hybrid DFT (HSE06) gives Lu2Si2O7 (C2/m) (at 16 GPa) a volume of 11.5 Å³/atom. In experiments on Lu2Si2O7 (C2/m) at ambient pressure, the volume is 12.51 Å³/atom (293 K, diffraction).